We ran PBEsol on Pd1 Sn2 Sr1 in Pnma (on the lattice of BaPdSn2) and found that its computed band gap is 0.00 eV.
When C4 Cl6 in C2/m (at 6 GPa) is calculated with LDA (remark: doubtful), the mean electron effective mass is 1.03 electron masses.
When Hf2 Se10 Ti1 Zr2 in R3m is calculated with MACE-MPA-0 (machine-learned potential), the lowest optical phonon at the zone centre (negative if imaginary) is 28.41 cm⁻¹.
We ran r2SCAN on iron(III) antimonate in I41md (+2.4% biaxial strain in the (001) plane, other dimensions held) and found that its net magnetic moment is 0.00 μB per atom.
We ran HSEsol on Cr3W6Mo2 in C2/m and found that its density of states within about 0.4 eV of the Fermi level is 0.440 states/eV per atom.
We ran rVV10 on ErSeI in Pmmn (+0.5% biaxial strain in the (001) plane) (remark: not the ground state) and found that its density of states within about 0.2 eV of the Fermi level is 1.674 states/eV per atom, its spin polarisation near the Fermi level is -82.41 %, its largest spin moment on one atom is 2.764 μB, its energy relative to the unstrained cell is 0.491 meV/atom and its mean in-plane stress, positive in tension is 0.292 GPa.
We ran HSE06 on Pb2 S1 Te1 in P4/mmm and found that its computed band gap is 0.47 eV.
We ran PBEsol on Cr1 Pt6 V1 in P4/mmm and found that its density of states within about 0.2 eV of the Fermi level is 1.011 states/eV per atom, its spin polarisation near the Fermi level is 58.77 %, its largest spin moment on one atom is 2.924 μB, its magnetocrystalline anisotropy per volume (positive for an easy axis) is -0.317 MJ/m³ and its orbital moment of the most magnetic element is 0.100 μB.
We ran OFR2 on Cu3PSe4 in Pmn21 and found that its volume is 20.1 Å³ per atom. In experiments on it, the volume is 20.39 Å³/atom (diffraction).
When C3H9Br2ISe in C2/c is calculated with HSE06, the volume is 17.5 Å³ per atom.
We ran LDA on Zr2CrAu in P4/mmm and found that its density of states within about 0.2 eV of the Fermi level is 0.982 states/eV per atom and its mean Fermi velocity is 3.243 10⁵ m/s.
When AgNi2VS4 in P-42m (+1% biaxial strain in the (001) plane) is calculated with PBEsol, the computed band gap is 0.00 eV.